First-principles data

Calculations on SrAl2O4 (space group Pnma, No. 62) with WC yield a calculated band gap of 4.45 eV. Experiment gives SrAl2O4 (P21) a band gap of 6.5 eV.
Calculations on ZrTe2 (space group R-3m, No. 166) with HSE06+D3(BJ) yield an electronic DOS in a window of about ±0.2 eV centered on the Fermi energy of 0.203 states/eV per atom and an average vF of 5.894 10⁵ m/s.
With r2SCAN, we obtain for Sn5PbC4Ge2 (space group P1, No. 1) an average bond length from Sn to its 2 closest atoms of 2.225 Å.
Calculations on CaTiN2 (space group Pmmn) with r2SCAN yield an average volume per atom of 13.4 Å³ per atom. As measured, CaTiN2 (Pmmn) has a volume of 13.41 Å³/atom (293 K, diffraction).
Calculations on NaLiAg2HfS4 (space group P-42m) (-2% biaxial strain in the (001) plane) with GW (G₀W₀@r²SCAN) yield a calculated band gap of 3.00 eV.
With optB88-vdW, we obtain for WMoRu2 (space group Pmmm) a lowest zone-center optical phonon frequency (negative if imaginary) of 84.07 cm^-1.
Calculations on AgZnSO4F (space group C2/c, No. 15) with PBEsol+D3 (remark: doubtful) yield a harmonic average of the effective mass of holes over crystal directions of 6.055 m₀.
With vdW-DF-C09, we obtain for Ca2IrH5 (space group I4mm, No. 107) (on the lattice of Sr2IrH5) a lowest zone-center optical phonon frequency (negative if imaginary) of 110.8 cm^-1.
Calculations on MgNiO2 (space group I41/amd) with HSEsol (remark: not the ground state) yield a highest spin magnetic moment among all atomic sites of 1.733 μ_B.
With HSE06, we obtain for SnSO (space group P21212, No. 18) a calculated band gap of 0.00 eV.
Calculations on TaNb2V2N5 (space group P3m1, No. 156) with HSE06 yield an electronic DOS in a window of about ±0.2 eV centered on the Fermi energy of 0.038 states/eV per atom.
Calculations on In2GaBSb4 (space group Pmm2) with LDA yield a calculated band gap of 0.00 eV.
Calculations on MgHgZn2S4 (space group P-4m2, No. 115) with TASK yield a harmonic average of the effective mass of holes over crystal directions of 0.602 m₀.
Calculations on CaCdCu4O6 (space group Pmm2) (-3% biaxial strain in the (100) plane) with r2SCAN yield a unit-cell parameter a of 4.111 Å, a lattice parameter b of 9.714 Å, a length of lattice vector c of 3.447 Å, a crystallographic density Dx of 6.063 g cm⁻³, a distance from copper to the furthest atom in its first coordination sphere of 2.057 Å and a lattice strain perpendicular to the (100) planes of 1.782 %.
With optB88-vdW, we obtain for TiSTe (space group P-3m1, No. 164) (remark: without LO-TO splitting) an ω_max(Γ) of 335 cm^-1.
With HSE12+SOC, we obtain for 9R-BaSiO3 a calculated smallest valence-to-conduction band gap at the same k-point of 6.163 eV.
With rSCAN, we obtain for ScAgGa (space group P-6m2, No. 187) (-0.75% uniaxial strain along [1-100]) an average volume per atom of 18.4 Å³ per atom.
Calculations on RbCd4P2As (space group R-3m, No. 166) with r2SCAN yield a calculated smallest valence-to-conduction band gap at the same k-point of 0.273 eV.
Calculations on In5SnBi3Te (space group P1, No. 1) with r2SCAN yield a maximum phonon frequency at Γ (simulation cell) of 179.6 cm^-1.
Calculations on Pd9In2Sn (space group P-3m1, No. 164) with LDA (remark: doubtful: it includes the strain energy of another functional's geometry) yield a mixing energy relative to Pd3Sn and Pd3In in the Pm-3m structure of 1.182 meV per atom.
Calculations on Ir3Ni (space group P-6m2, No. 187) with PBEsol yield a resistivity–mean free path product in the basal plane of 5.392 10⁻¹⁶ Ω m² and an out-of-plane (c-axis) ρλ product of 4.705 10⁻¹⁶ Ω m².
With mBEEF, we obtain for Sn4AsI5 (space group C2/m, No. 12) a calculated band gap of 0.47 eV.
Calculations on Sc2Se3 (space group C2/m) with r²SCAN+rVV10 (remark: doubtful: it includes the strain energy of another functional's geometry) yield an E_f of -1.98 eV per atom.
Calculations on Ca2ZrMnO6 (space group Fm-3m, No. 225) with SCAN (remark: not the ground state) yield a calculated band gap of 2.18 eV.